DFT results

compound & symmetry & system & theory & remark & result & experiment \\
\hline
orthorhombic BaV2O4 & Pca2_1, #29 & - & DFT (r2SCAN) & - & net magnetic moment μ 0.00 μ_B/atom & - \\
hexagonal tungsten phosphide (WP) & P-6m2, #187 & ε_biax = +1.5% in the (0001) plane & DFT-PBEsol & - & atomic volume 14.6 Å³/atom & unstrained WP (Pnma): volume = 14.39 Å³/atom (diffraction) \\
GdAuSn & F-43m & - & DFT-PBEsol & - & isotropic shear modulus μ (Hill approximation) 41.11 GPa; Young's modulus (Voigt–Reuss–Hill average) 106.6 GPa; stiffness matrix element C11 139.1 GPa; stiffness matrix element C12 61.31 GPa; stiffness matrix element C44 42.66 GPa; maximum site-projected spin moment 6.804 Bohr magnetons & - \\
chalcopyrite silver aluminum sulfide & - & - & PET-MAD-S 1.6 (machine-learned potential) & - & enthalpy of formation -0.93 eV per atom & - \\
rhombohedral GaAl & R-3m, #166 & - & PET-OMAD-S (machine-learned potential) & - & min. optical phonon freq. at Γ (imag. as negative) 95.82 cm^-1 & - \\
BiSbTe3 & - & sheet & DFT (r2SCAN) & doubtful & hole effective mass mh* harmonically averaged over directions 0.577 mₑ & - \\
Pd & Fm-3m & - & LAK & - & D(E) averaged from about 0.2 eV below to about 0.2 eV above EF 2.183 states/eV per atom; mean magnitude of the group velocity on the Fermi surface 2.632 10⁵ m/s; isotropic shear modulus μ (Hill approximation) 24.64 GPa; Young's modulus (Voigt–Reuss–Hill average) 69.56 GPa; stiffness matrix element C11 144.1 GPa; stiffness matrix element C12 123.9 GPa & shear modulus = 43.6 GPa (fcc, 298 K, annealed), Young's modulus = 123 GPa (polycrystal, 293 K), C11 = 234 GPa, C12 = 174.15 GPa (single crystal, 220 K) \\
tetragonal CeCo2SnGe & I4mm, #107 & - & PET-OMat-S (machine-learned potential) & - & enthalpy of formation -0.41 eV per atom & - \\
BaSrZr2O6 & Pmm2 & +1.5% biaxial strain in the (001) plane & HSEsol & - & calculated band gap 4.56 eV & - \\
PtMoSe3Te & - & 2D form & HSE06@PBE & doubtful & E_vac − E_CBM 4.87 eV & - \\
WS3 & P6/mmm & - & rev-vdW-DF2 & doubtful: it includes the strain energy of another functional's geometry & ΔE relative to P4/nmm 22.07 meV/atom & - \\
tetragonal SnGeO2 & P4/nmm, #129 & +2% [110] uniaxial strain & rev-vdW-DF2 & - & lattice parameter a 3.768 Å; lattice parameter c 9.170 Å; crystallographic density Dx 5.699 g/cc; mean nearest-neighbour distance 2.175 Å; smallest first-neighbour distance of tin 2.228 Å; maximum first-shell bond length around tin 2.228 Å & - \\
matlockite-type BaFI & P4/nmm, #129 & - & PBEsol+D3 & - & atomic volume 27.3 Å³/atom & volume = 28.74 Å³/atom (diffraction) \\
tetragonal AuIn2Sn2 & I4mm, #107 & - & DFT-PBEsol & - & bulk modulus K 57 GPa & - \\
AlB5As6 & P-62m & - & PBE+D3(BJ) & doubtful & D(E) averaged from about 0.4 eV below to about 0.4 eV above EF 0.072 states/eV per atom & - \\
InBr & Cmcm & - & rev-vdW-DF2 & - & maximum first-shell bond length around indium 3.863 Å & - \\
Co2P & Fm-3m & - & DFT-PBEsol & without LO-TO splitting & highest phonon wavenumber at q = 0 (without LO–TO splitting) 419 cm^-1 & - \\
Al3B5N8 & Imm2 & - & optB88-vdW & - & atomic volume 10.5 Å³/atom & - \\
ZrTa7C8 & I4/mmm & +2.4% biaxial strain in the (001) plane, other dimensions held & DFT-PBEsol & - & mean nearest-neighbour distance 2.221 Å; smallest first-neighbour distance of tantalum 2.199 Å; maximum first-shell bond length around tantalum 2.290 Å & - \\
CdZnTe2 & P-4m2 & - & PBEsol+U & without LO-TO splitting & highest phonon wavenumber at q = 0 (without LO–TO splitting) 172 cm^-1 & - \\
Sr2NbTiO6 & P4/mmm & +0.8% uniaxial strain along [001] & DFT-PBE & - & lattice parameter a 3.998 Å; lattice parameter c 8.080 Å; crystallographic density Dx 5.297 g/cc; mean nearest-neighbour distance 2.152 Å; smallest first-neighbour distance of oxygen 1.999 Å; maximum first-shell bond length around oxygen 2.026 Å & - \\
trigonal Hg2STe & P3m1, #156 & - & DFT-PBEsol & - & crystallographic density Dx 7.771 g/cc; mean nearest-neighbour distance 2.618 Å; lattice parameter a 4.381 Å; lattice parameter c 7.210 Å; ⟨d⟩ from the Hg site to its 4 NNs 2.695 Å & - \\
monoclinic LiCrS2 & C2/m, #12 & - & PET-OMat-S (machine-learned potential) & - & isotropic shear modulus μ (Hill approximation) 37.35 GPa; Young's modulus (Voigt–Reuss–Hill average) 92.77 GPa; VRH Poisson's ratio 0.242; longitudinal sound speed in the polycrystalline material 5.836 km/s; transverse acoustic velocity vT in polycrystalline form 3.404 km/s; Debye temperature derived from elastic moduli 447.5 K & - \\
hexagonal WMo3S8 & P-6m2, #187 & (0001) in-plane biaxial strain of +2%, no out-of-plane cell relaxation & DFT-PBE & - & hole effective mass mh* harmonically averaged over directions 0.644 mₑ & - \\